Calculated properties

[r2SCAN] Ba2MgSeO6 (Fm-3m): E_f = -2.24 eV per atom
[HSE06] CaBi2ZrO6 (R3), point defect V_Bi^{0} (site 1 of 2), 30 atoms per supercell: theoretical largest energy gap near the Fermi level = 1.823 eV, theoretical energy gap between occupied and unoccupied states = 1.117 eV, total spin moment per cell = 1 μB, highest spin moment of any atom = 0.350 μB
[HSE06] orthorhombic LuFeO3 (Pnma): highest spin moment of any atom = 4.180 μB [experiment: LuFeO3 (P63cm): ordered moment = 2.84 μB (for Fe, at 6 K, by neutron diffraction, on a bulk sol-gel sample)]
[r2SCAN+D3(BJ)] WMoS4 (Cmm2), 2D sheet, 3-layer: cleavage energy = 0.45 J m⁻²
[HSE06] Y3InS (Cmcm), (100) face, 7.8 Å thick film (remark: doubtful: it includes the strain energy of another functional's geometry): surface energy σ = 1.15 J m⁻²
[r2SCAN+D3(BJ)-ATM] Sr5Zn6 (C2/m): density of states N(E) averaged over approximately E_F ± 0.4 eV = 0.776 states/eV per atom
[PET-OMat-S (machine-learned potential)] LaFeSn3 (I4mm): bulk modulus B_0 = 67 GPa
[HSE12s] Ir3Cu2 (R-3m): theoretical bandgap = 0.00 eV
[optB88-vdW] Ba2CuO3 (Immm): density of states N(E) averaged over approximately E_F ± 0.4 eV = 0.128 states/eV per atom
[HSE06] PdF4 (Fdd2), (100) surface, 6.9 Å film: theoretical direct band gap = 1.537 eV
[AM05] YRhPt (Imma): density of states N(E) averaged over approximately E_F ± 0.4 eV = 0.762 states/eV per atom
[HSE06] Pb2CdSnTe4 (R3m), (11-20) surface, 4.5 Å film: theoretical direct band gap = 1.709 eV
[PET-OMat-S (machine-learned potential)] Fe9Pt2Ni (P4/mmm), point defect Fe_Pt^{0}, 48-atom supercell, elemental reference states: E_form = 1.01 eV
[r2SCAN] Pd5Sn (C2/m), (010) face, 8.0 Å thick film: average nearest-neighbor distance = 2.731 Å, film thickness measured between the outermost atomic centers = 5.990 Å, min. internuclear distance = 2.710 Å
[r2SCAN] Hg2Zn3Se3Te2 (R3m), (11-20) face, 6.3 Å thick film: EA = 4.00 eV
[PBEsol+D3(BJ)] Li2TeCl6 (P-31m), 2D sheet, 3-layer: theoretical direct band gap = 2.858 eV